Benchmark for CaMn4Si5O15 (P-1)

### Volume
| source | value | notes |
|---|---|---|
| r2SCAN+U | 11.8 Å³/atom | calculated |
| measured | 11.68 Å³/atom | diffraction |

### Density
| source | value | notes |
|---|---|---|
| r2SCAN+U | 3.6 g/cm³ | calculated |
| measured | 3.75 g/cm³ | rhodonite |
| measured | 3.727 g/cm³ | rhodonite, X-ray density |
| measured | 3.67 g/cm³ | rhodonite, single crystal |